Sc2InAl3Mg3O12 (space group Cm, No. 8)
functional: DFT-r2SCAN
calculated energy band gap: 4.38 eV

SiGe2N4 (space group I-42d, No. 122)
functional: r2SCAN+D3(BJ)
calculated energy band gap: 3.11 eV

4H-silicon carbide, (10-10) slab, H-terminated 10.7 Å slab
functional: AM05
calculated energy band gap: 2.47 eV
expt.: bulk SiC (4H, P63mc): band gap = 3.3 eV (indirect)

tantalum nickel sulfide (space group Cmcm, No. 63)
functional: DFT-r2SCAN
calculated energy band gap: 0.00 eV
expt.: band gap = 0.3 eV (single crystal, 15 K, electronic Raman scattering)